First-principles data

crystal & space group & system & theory & remark & vacuum work function [eV] & measured \\
\hline
NbMoS$_4$ & Cm, monoclinic & two-dimensional crystal, 1L & optB88-vdW & - & 6.20 & - \\
MgAl4 & R-3m & (10-11) surface, 7.6 Å film & PBE & - & 3.93 & - \\
InS (indium(II) sulfide) & Pnnm, orthorhombic & (010) slab, 10.7 Å slab & PBEsol+D3 & - & 4.29 & - \\
pyrite iridium dioxide & - & (001) slab, 9.7 Å slab & r²SCAN & - & 5.52 & - \\
SnSi$_2$CGe$_2$ & P3m1, trigonal & (11$\bar{2}$0) slab, 7.5 Å slab & LDA & doubtful & 4.81 & - \\
TiNbGe$_2$ & Cmmm, orthorhombic & (010) slab, 7.0 Å slab & RPBE & - & 3.54 & - \\
NiSi (nickel monosilicide) & - & film with its surfaces parallel to the (100) planes, slab thickness of about 8 Å & PBEsol & - & 4.86 & - \\
WMoGeSi$_3$ & P4mm, tetragonal & (110) slab, 6.8 Å slab & PBEsol & - & 4.38 & - \\
CoNiBr$_4$ & C2/m, monoclinic & two-dimensional crystal, 2L & rev-vdW-DF2 & - & 6.02 & - \\
D022 titanium trialuminide & - & (100) slab, 7.6 Å slab & r²SCAN & - & 4.43 & - \\
NbP (niobium monophosphide) & P$\bar{6}$m2, hexagonal & (11$\bar{2}$0) slab, 6.6 Å slab & r²SCAN & - & 4.03 & - \\
rock-salt tin antimonide & - & (001) slab, 6.2 Å slab & PBE & - & 4.46 & - \\
HfTi3N2 & Amm2 & (010) surface, 3.5 Å film & r²SCAN & - & 3.76 & - \\
HfTaPtSe$_6$ & Cm, monoclinic & two-dimensional crystal, 2L & LDA & doubtful & 4.91 & - \\
B2 RhAl & Pm-3m & (110) surface, 8.5 Å film & PBEsol & - & 4.92 & - \\
Au (gold) & Fm$\bar{3}$m, cubic & (110) slab, 7.2 Å slab & PBEsol & - & 5.04 & work function 5.37 eV (fcc, (110) face) \\
Pd & Fm-3m & (111) surface, 4.6 Å film & PBE & - & 5.22 & work function 5.67 eV ((111) face, from a review of measurements) \\
1T-platinum(IV) selenide & - & two-dimensional crystal, 4L & optB88-vdW & - & 4.90 & - \\
CoNiGeSi & P2$_1$, monoclinic & (100) slab, 13.7 Å slab & LDA & - & 4.71 & - \\
TiV3Al2C2 & P3m1 & (11-20) surface, 4.4 Å film & revPBE & - & 3.48 & - \\
costibite cobalt sulfoantimonide & Pmn2$_1$, orthorhombic & (010) slab, 9.6 Å slab & PBEsol & - & 4.31 & - \\
RuFe$_2$Ni & P4/mmm, tetragonal & (110) slab, 6.3 Å slab & PBEsol & - & 5.07 & - \\
Ta$_2$C (ditantalum carbide) & - & film with its surfaces parallel to the (11$\bar{2}$0) planes, approx. thickness 8 Å, Nb instead of the outermost Ta & r²SCAN & - & 3.55 & - \\
TiN & P63/mmc & (10-10) surface, 7.6 Å film & PBE & - & 3.10 & TiN (Fm-3m): work function 4.5 eV (approximate value) \\